Computed values

Compound	Space group	System	Functional	Result	measured
YAgGa	C2/m	-	r2SCAN, harmonic	min ω_opt(Γ) (r2SCAN, < 0 if imaginary) 64 cm^-1; r2SCAN maximum zone-center phonon frequency without the nonanalytic correction 212 cm^-1; ω_min at cell-doubling q-points (r2SCAN, negative if imaginary) 48 cm^-1; r²SCAN minimum phonon frequency (negative if imaginary, otherwise set to 0) 0 cm^-1; highest lattice vibrational frequency from the r2SCAN meta-GGA 218 cm^-1; r2SCAN phonon frequency averaged over all modes 123 cm^-1	-
CuAlTeSe	I2₁2₁2₁	-	r2SCAN+rVV10, harmonic	min ω_opt(Γ) (r2SCAN, < 0 if imaginary) 58 cm^-1; r2SCAN maximum zone-center phonon frequency without the nonanalytic correction 344 cm^-1; ω_min at cell-doubling q-points (r2SCAN, negative if imaginary) 46 cm^-1; r²SCAN minimum phonon frequency (negative if imaginary, otherwise set to 0) 0 cm^-1; highest lattice vibrational frequency from the r2SCAN meta-GGA 362 cm^-1; r2SCAN phonon frequency averaged over all modes 173 cm^-1	-
Zr₂Tc₃Si₄	P2₁/c	-	r2SCAN, harmonic	min ω_opt(Γ) (r2SCAN, < 0 if imaginary) -90 cm^-1; r2SCAN maximum zone-center phonon frequency without the nonanalytic correction 433 cm^-1; ω_min at cell-doubling q-points (r2SCAN, negative if imaginary) -96 cm^-1; r²SCAN minimum phonon frequency (negative if imaginary, otherwise set to 0) -96 cm^-1; highest lattice vibrational frequency from the r2SCAN meta-GGA 433 cm^-1	-
YAuBi	F4̄3m	-	r2SCAN, harmonic	min ω_opt(Γ) (r2SCAN, < 0 if imaginary) 94 cm^-1; r2SCAN maximum zone-center phonon frequency without the nonanalytic correction 136 cm^-1; ω_min at cell-doubling q-points (r2SCAN, negative if imaginary) 9 cm^-1; r²SCAN minimum phonon frequency (negative if imaginary, otherwise set to 0) -25 cm^-1; highest lattice vibrational frequency from the r2SCAN meta-GGA 140 cm^-1	-
LiMgCuAl	F4̄3m	-	r2SCAN, harmonic	min ω_opt(Γ) (r2SCAN, < 0 if imaginary) 179 cm^-1; r2SCAN maximum zone-center phonon frequency without the nonanalytic correction 421 cm^-1; ω_min at cell-doubling q-points (r2SCAN, negative if imaginary) 106 cm^-1; r²SCAN minimum phonon frequency (negative if imaginary, otherwise set to 0) 0 cm^-1; highest lattice vibrational frequency from the r2SCAN meta-GGA 438 cm^-1; r2SCAN phonon frequency averaged over all modes 245 cm^-1	-
Na₃CuO₂	Ibam	-	r2SCAN, harmonic	min ω_opt(Γ) (r2SCAN, < 0 if imaginary) 103 cm^-1; r2SCAN maximum zone-center phonon frequency without the nonanalytic correction 535 cm^-1; ω_min at cell-doubling q-points (r2SCAN, negative if imaginary) 67 cm^-1; r²SCAN minimum phonon frequency (negative if imaginary, otherwise set to 0) 0 cm^-1; highest lattice vibrational frequency from the r2SCAN meta-GGA 599 cm^-1; r2SCAN phonon frequency averaged over all modes 256 cm^-1	-
Ag16BiGa8Al7Te32	I-4	-	r2SCAN+rVV10, harmonic	min ω_opt(Γ) (r2SCAN, < 0 if imaginary) 20 cm^-1; r2SCAN maximum zone-center phonon frequency without the nonanalytic correction 316 cm^-1; r²SCAN minimum phonon frequency (negative if imaginary, otherwise set to 0) 0 cm^-1; highest lattice vibrational frequency from the r2SCAN meta-GGA 316 cm^-1; r2SCAN phonon frequency averaged over all modes 126 cm^-1; first phonon band gap edge ratio from r2SCAN (upper/lower, 1 when there is no gap) 1.27	-
Rh5Sn3	Pbam	-	r2SCAN, harmonic	min ω_opt(Γ) (r2SCAN, < 0 if imaginary) 48 cm^-1; r2SCAN maximum zone-center phonon frequency without the nonanalytic correction 245 cm^-1; ω_min at cell-doubling q-points (r2SCAN, negative if imaginary) 22 cm^-1; r²SCAN minimum phonon frequency (negative if imaginary, otherwise set to 0) 0 cm^-1; highest lattice vibrational frequency from the r2SCAN meta-GGA 245 cm^-1; r2SCAN phonon frequency averaged over all modes 141 cm^-1	-
Zr₃₆TaGe₁₇N₁₈	P6̄m2	-	r2SCAN, harmonic	min ω_opt(Γ) (r2SCAN, < 0 if imaginary) 17 cm^-1; r2SCAN maximum zone-center phonon frequency without the nonanalytic correction 523 cm^-1; ω_min at cell-doubling q-points (r2SCAN, negative if imaginary) -28 cm^-1; r²SCAN minimum phonon frequency (negative if imaginary, otherwise set to 0) -28 cm^-1; highest lattice vibrational frequency from the r2SCAN meta-GGA 523 cm^-1	-
Tl₄Nb₄O₁₃	Pmma	-	r2SCAN, harmonic	min ω_opt(Γ) (r2SCAN, < 0 if imaginary) -112 cm^-1; r2SCAN maximum zone-center phonon frequency without the nonanalytic correction 852 cm^-1; ω_min at cell-doubling q-points (r2SCAN, negative if imaginary) -97 cm^-1; r²SCAN minimum phonon frequency (negative if imaginary, otherwise set to 0) -112 cm^-1; highest lattice vibrational frequency from the r2SCAN meta-GGA 858 cm^-1	-
MnNi₄Ga₃	R3̄m	-	r2SCAN, harmonic	min ω_opt(Γ) (r2SCAN, < 0 if imaginary) 82 cm^-1; r2SCAN maximum zone-center phonon frequency without the nonanalytic correction 251 cm^-1; ω_min at cell-doubling q-points (r2SCAN, negative if imaginary) 51 cm^-1; r²SCAN minimum phonon frequency (negative if imaginary, otherwise set to 0) 0 cm^-1; highest lattice vibrational frequency from the r2SCAN meta-GGA 267 cm^-1; r2SCAN phonon frequency averaged over all modes 170 cm^-1	-
Nb₃Te₄Se₂	C2/m	-	r2SCAN+rVV10, harmonic	min ω_opt(Γ) (r2SCAN, < 0 if imaginary) 65 cm^-1; r2SCAN maximum zone-center phonon frequency without the nonanalytic correction 280 cm^-1; ω_min at cell-doubling q-points (r2SCAN, negative if imaginary) 26 cm^-1; r²SCAN minimum phonon frequency (negative if imaginary, otherwise set to 0) 0 cm^-1; highest lattice vibrational frequency from the r2SCAN meta-GGA 289 cm^-1; r2SCAN phonon frequency averaged over all modes 149 cm^-1	-
SrPd₂Tl₂	Pnma	-	r2SCAN, harmonic	min ω_opt(Γ) (r2SCAN, < 0 if imaginary) 25 cm^-1; r2SCAN maximum zone-center phonon frequency without the nonanalytic correction 163 cm^-1; ω_min at cell-doubling q-points (r2SCAN, negative if imaginary) 15 cm^-1; r²SCAN minimum phonon frequency (negative if imaginary, otherwise set to 0) 0 cm^-1; highest lattice vibrational frequency from the r2SCAN meta-GGA 169 cm^-1; r2SCAN phonon frequency averaged over all modes 88 cm^-1	-
orthorhombic CaZrO₃	-	-	r2SCAN, harmonic	min ω_opt(Γ) (r2SCAN, < 0 if imaginary) 91 cm^-1; r2SCAN maximum zone-center phonon frequency without the nonanalytic correction 770 cm^-1; ω_min at cell-doubling q-points (r2SCAN, negative if imaginary) 66 cm^-1; r²SCAN minimum phonon frequency (negative if imaginary, otherwise set to 0) 0 cm^-1; highest lattice vibrational frequency from the r2SCAN meta-GGA 770 cm^-1; r2SCAN phonon frequency averaged over all modes 324 cm^-1	-
Zn₁₁Pb	I4₁/amd	-	r2SCAN, harmonic	min ω_opt(Γ) (r2SCAN, < 0 if imaginary) -24 cm^-1; r2SCAN maximum zone-center phonon frequency without the nonanalytic correction 223 cm^-1; ω_min at cell-doubling q-points (r2SCAN, negative if imaginary) -22 cm^-1; r²SCAN minimum phonon frequency (negative if imaginary, otherwise set to 0) -24 cm^-1; highest lattice vibrational frequency from the r2SCAN meta-GGA 227 cm^-1	-
ordered Cd₀.₈Zn₀.₂Te	I4̄	-	r2SCAN+rVV10, harmonic	min ω_opt(Γ) (r2SCAN, < 0 if imaginary) 42 cm^-1; r2SCAN maximum zone-center phonon frequency without the nonanalytic correction 173 cm^-1; ω_min at cell-doubling q-points (r2SCAN, negative if imaginary) 29 cm^-1; r²SCAN minimum phonon frequency (negative if imaginary, otherwise set to 0) 0 cm^-1; highest lattice vibrational frequency from the r2SCAN meta-GGA 184 cm^-1; r2SCAN phonon frequency averaged over all modes 106 cm^-1	-
Sc₅Ge₄	Cmce	-	r2SCAN, harmonic	min ω_opt(Γ) (r2SCAN, < 0 if imaginary) 87 cm^-1; r2SCAN maximum zone-center phonon frequency without the nonanalytic correction 268 cm^-1; ω_min at cell-doubling q-points (r2SCAN, negative if imaginary) 23 cm^-1; r²SCAN minimum phonon frequency (negative if imaginary, otherwise set to 0) 0 cm^-1; highest lattice vibrational frequency from the r2SCAN meta-GGA 268 cm^-1; r2SCAN phonon frequency averaged over all modes 178 cm^-1	-
ScWN₃	R3c	-	r2SCAN, harmonic	min ω_opt(Γ) (r2SCAN, < 0 if imaginary) 161 cm^-1; r2SCAN maximum zone-center phonon frequency without the nonanalytic correction 961 cm^-1; ω_min at cell-doubling q-points (r2SCAN, negative if imaginary) 85 cm^-1; r²SCAN minimum phonon frequency (negative if imaginary, otherwise set to 0) 0 cm^-1; highest lattice vibrational frequency from the r2SCAN meta-GGA 961 cm^-1; r2SCAN phonon frequency averaged over all modes 394 cm^-1	-
ZrOsGe	P6̄2m	at: L	r2SCAN, harmonic	min ω_opt(Γ) (r2SCAN, < 0 if imaginary) 52 cm^-1; r2SCAN maximum zone-center phonon frequency without the nonanalytic correction 283 cm^-1; ω_min at cell-doubling q-points (r2SCAN, negative if imaginary) -67 cm^-1; r²SCAN minimum phonon frequency (negative if imaginary, otherwise set to 0) -67 cm^-1; highest lattice vibrational frequency from the r2SCAN meta-GGA 290 cm^-1; DFT-r2SCAN frequency ω_min of the softest mode at the high-symmetry point L (imaginary values written as negative) -67 cm^-1	-
Pr2SiN3	Cmce	-	r2SCAN, harmonic	min ω_opt(Γ) (r2SCAN, < 0 if imaginary) -10 cm^-1; r2SCAN maximum zone-center phonon frequency without the nonanalytic correction 1075 cm^-1; ω_min at cell-doubling q-points (r2SCAN, negative if imaginary) 28 cm^-1; highest lattice vibrational frequency from the r2SCAN meta-GGA 1077 cm^-1	-
Cd₂BeO₃	Cmc2₁	-	r2SCAN, harmonic	min ω_opt(Γ) (r2SCAN, < 0 if imaginary) 77 cm^-1; r2SCAN maximum zone-center phonon frequency without the nonanalytic correction 757 cm^-1; ω_min at cell-doubling q-points (r2SCAN, negative if imaginary) 31 cm^-1; r²SCAN minimum phonon frequency (negative if imaginary, otherwise set to 0) 0 cm^-1; highest lattice vibrational frequency from the r2SCAN meta-GGA 823 cm^-1; r2SCAN phonon frequency averaged over all modes 361 cm^-1	-
alpha-AlAsO₄	-	-	r2SCAN, harmonic	min ω_opt(Γ) (r2SCAN, < 0 if imaginary) 49 cm^-1; r2SCAN maximum zone-center phonon frequency without the nonanalytic correction 1028 cm^-1; ω_min at cell-doubling q-points (r2SCAN, negative if imaginary) 37 cm^-1; r²SCAN minimum phonon frequency (negative if imaginary, otherwise set to 0) 0 cm^-1; highest lattice vibrational frequency from the r2SCAN meta-GGA 1043 cm^-1; r2SCAN phonon frequency averaged over all modes 466 cm^-1	-
ordered Mg₀.₅Cd₀.₅Te	P4̄m2	-	r2SCAN+rVV10, harmonic	min ω_opt(Γ) (r2SCAN, < 0 if imaginary) 43 cm^-1; r2SCAN maximum zone-center phonon frequency without the nonanalytic correction 260 cm^-1; ω_min at cell-doubling q-points (r2SCAN, negative if imaginary) 28 cm^-1; r²SCAN minimum phonon frequency (negative if imaginary, otherwise set to 0) 0 cm^-1; highest lattice vibrational frequency from the r2SCAN meta-GGA 284 cm^-1; r2SCAN phonon frequency averaged over all modes 131 cm^-1	-
Nb3Zn3N	Fd-3m	element: N	r2SCAN, harmonic	min ω_opt(Γ) (r2SCAN, < 0 if imaginary) 93 cm^-1; r2SCAN maximum zone-center phonon frequency without the nonanalytic correction 572 cm^-1; ω_min at cell-doubling q-points (r2SCAN, negative if imaginary) 80 cm^-1; r²SCAN minimum phonon frequency (negative if imaginary, otherwise set to 0) 0 cm^-1; highest lattice vibrational frequency from the r2SCAN meta-GGA 572 cm^-1; r2SCAN phonon frequency averaged over all modes 225 cm^-1	-
RuSi₂	Cmce	-	r2SCAN, harmonic	min ω_opt(Γ) (r2SCAN, < 0 if imaginary) 145 cm^-1; r2SCAN maximum zone-center phonon frequency without the nonanalytic correction 476 cm^-1; ω_min at cell-doubling q-points (r2SCAN, negative if imaginary) 85 cm^-1; r²SCAN minimum phonon frequency (negative if imaginary, otherwise set to 0) 0 cm^-1; highest lattice vibrational frequency from the r2SCAN meta-GGA 477 cm^-1; r2SCAN phonon frequency averaged over all modes 302 cm^-1	-
tetragonal SrTiO₃	-	-	r2SCAN, harmonic	min ω_opt(Γ) (r2SCAN, < 0 if imaginary) -87 cm^-1; r2SCAN maximum zone-center phonon frequency without the nonanalytic correction 835 cm^-1; ω_min at cell-doubling q-points (r2SCAN, negative if imaginary) 66 cm^-1; r²SCAN minimum phonon frequency (negative if imaginary, otherwise set to 0) -87 cm^-1; highest lattice vibrational frequency from the r2SCAN meta-GGA 835 cm^-1	SrTiO3 (cubic perovskite, Pm-3m): highest zone-centre phonon = 546.1 cm⁻¹ (single crystal, 300 K, FTIR reflectivity)
YZr₂N₃	P3̄m1	-	r2SCAN+rVV10, harmonic	min ω_opt(Γ) (r2SCAN, < 0 if imaginary) 142 cm^-1; r2SCAN maximum zone-center phonon frequency without the nonanalytic correction 490 cm^-1; ω_min at cell-doubling q-points (r2SCAN, negative if imaginary) 92 cm^-1; r²SCAN minimum phonon frequency (negative if imaginary, otherwise set to 0) 0 cm^-1; highest lattice vibrational frequency from the r2SCAN meta-GGA 527 cm^-1; r2SCAN phonon frequency averaged over all modes 332 cm^-1	-
In₂TeSe₄	I4/m	-	r2SCAN, harmonic	min ω_opt(Γ) (r2SCAN, < 0 if imaginary) 53 cm^-1; r2SCAN maximum zone-center phonon frequency without the nonanalytic correction 240 cm^-1; ω_min at cell-doubling q-points (r2SCAN, negative if imaginary) 31 cm^-1; r²SCAN minimum phonon frequency (negative if imaginary, otherwise set to 0) 0 cm^-1; highest lattice vibrational frequency from the r2SCAN meta-GGA 242 cm^-1; r2SCAN phonon frequency averaged over all modes 124 cm^-1	-
BeSiAsP	Cc	-	r2SCAN, harmonic	min ω_opt(Γ) (r2SCAN, < 0 if imaginary) 147 cm^-1; r2SCAN maximum zone-center phonon frequency without the nonanalytic correction 582 cm^-1; ω_min at cell-doubling q-points (r2SCAN, negative if imaginary) 106 cm^-1; r²SCAN minimum phonon frequency (negative if imaginary, otherwise set to 0) 0 cm^-1; highest lattice vibrational frequency from the r2SCAN meta-GGA 596 cm^-1; r2SCAN phonon frequency averaged over all modes 342 cm^-1	-
Ta₅Si₃N	P6₃/mcm	-	r2SCAN, harmonic	min ω_opt(Γ) (r2SCAN, < 0 if imaginary) 87 cm^-1; r2SCAN maximum zone-center phonon frequency without the nonanalytic correction 660 cm^-1; ω_min at cell-doubling q-points (r2SCAN, negative if imaginary) 63 cm^-1; r²SCAN minimum phonon frequency (negative if imaginary, otherwise set to 0) 0 cm^-1; highest lattice vibrational frequency from the r2SCAN meta-GGA 660 cm^-1; r2SCAN phonon frequency averaged over all modes 252 cm^-1	-
ordered Ta₀.₅Nb₀.₅C	R3̄m	-	r2SCAN, harmonic	min ω_opt(Γ) (r2SCAN, < 0 if imaginary) 89 cm^-1; r2SCAN maximum zone-center phonon frequency without the nonanalytic correction 670 cm^-1; ω_min at cell-doubling q-points (r2SCAN, negative if imaginary) 82 cm^-1; r²SCAN minimum phonon frequency (negative if imaginary, otherwise set to 0) 0 cm^-1; highest lattice vibrational frequency from the r2SCAN meta-GGA 670 cm^-1; r2SCAN phonon frequency averaged over all modes 375 cm^-1	-
Pd2Bi	I4/mmm	-	r2SCAN, harmonic	min ω_opt(Γ) (r2SCAN, < 0 if imaginary) 78 cm^-1; r2SCAN maximum zone-center phonon frequency without the nonanalytic correction 151 cm^-1; ω_min at cell-doubling q-points (r2SCAN, negative if imaginary) -13 cm^-1; r²SCAN minimum phonon frequency (negative if imaginary, otherwise set to 0) -18 cm^-1; highest lattice vibrational frequency from the r2SCAN meta-GGA 161 cm^-1	-